Compound & Symmetry & System & Method & Result & experiment \\
\hline
zincblende indium antimonide & F$\bar{4}$3m & - & PBE & unit-cell edge length a 6.636 angstrom; density 5.378 g cm⁻³; mean nearest-neighbour distance 2.873 angstrom; min. NN distance for In 2.873 angstrom & a = 6.48 Å (300 K), density = 5780 kg/m³ (zincblende, 298 K) \\
bismuth sulfide & Pnma & -1% uniaxial strain along [010] & PBE+D3(BJ) & unit-cell edge length a 11.16 angstrom; b-axis length 3.937 angstrom; lattice constant c 10.99 angstrom; density 7.075 g cm⁻³; mean nearest-neighbour distance 2.687 angstrom; minimum first-shell coordination distance d$_{min}$ of Bi 2.648 angstrom & Bi2S3 (Pnma): a = 11.269, b = 3.972, c = 11.129 Å (diffraction, on the paper's own axes); unstrained Bi2S3 (bismuthinite, Pnma): density = 6.78 g/cm³ (natural mineral) \\
InGaSSe & P3m1 & - & PBE+D3(BJ) & unit-cell edge length a 3.811 angstrom; lattice constant c 15.99 angstrom; density 4.880 g cm⁻³; mean nearest-neighbour distance 2.510 angstrom & - \\
ClRe$_{3}$S$_{4}$ & P$\bar{1}$ & -3% biaxial strain in the (001) plane & PBE+D3(BJ) & unit-cell edge length a 6.154 angstrom; b-axis length 6.204 angstrom; lattice constant c 8.723 angstrom; density 7.713 g cm⁻³; mean nearest-neighbour distance 2.369 angstrom; minimum first-shell coordination distance d$_{min}$ of Re 2.336 angstrom & - \\